DFT results

monoclinic scandium vanadate [No. 12] / HSE / computed electronic band gap: 3.66 eV; vs measured: ScVO4 (I41/amd): optical gap 3.49 eV (77 K, lowest band of the luminescence excitation spectrum)
hexagonal scandium gallium oxide ScGaO$_3$ [No. 194] / r²SCAN / formation energy from the elements: -2.96 eV/atom
(010) monoclinic Ir$_2$As$_2$TeSe surface [No. 4] / r2SCAN+rVV10 / E$_{surf}$: 1.46 J/m²
tetragonal Ba$_2$La$_8$Al$_2$Bi$_2$O$_3$ [No. 139] / r²SCAN / rigidity modulus: 30 GPa / modulus of elasticity: 75 GPa